[BLYP] GaYBa₂Te₅ (Cmc2₁, #36): volume per atom = 39.5 Å3/atom; vs measured: volume 34.73 Å³/atom (153 K, diffraction)
[HSE06] hexagonal Mn₅Si₃ (P6₃/mcm, #193): net spin moment = 2.08 μB/atom
[revTPSS] L21 InMnNi₂: lattice constant a = 5.959 angstrom; vs measured: a = 6.069 Å (cubic L2_1 austenite, powder, 300 K, XRD)
[r2SCAN+D3] delafossite cuprous ferrite: μ_spin(Fe) = 3.85 μB; vs measured: ordered moment 4.4 μB (for Fe, by neutron diffraction)
[RPBE] In₂La₂BaSe₇ (Pbam, #55): computed band-gap energy = 0.90 eV
[PBEsol+U] spinel cadmium chromite (remark: of the electrons alone, at long wavelengths, on the crystal relaxed again in that): refractive index n = 2.32
[BEEF-vdW] V (vanadium) (Im-3m, #229): μ_spin(V) = 0.00 μB
[vdW-DF2] V₃BiPb₃O₁₂ (Cc, #9): volume per atom = 18.0 Å3/atom